{"formula": "S5 Se1 Ti3", "sg": "Cm", "case": "with the lattice vectors of Ge3S5Se", "xc": "HISS+SOC", "theoretical smallest direct gap [eV]": 0.948}
{"formula": "Al1 In3 P4", "sg": "I-42m", "case": "with the lattice vectors of In3AlAs4", "xc": "B3LYP", "theoretical smallest direct gap [eV]": 1.625, "experimental value": "Al1 In3 P4 (alloy, P63mc): band gap 2.05 eV (nanostructure, 300 K, cathodoluminescence)"}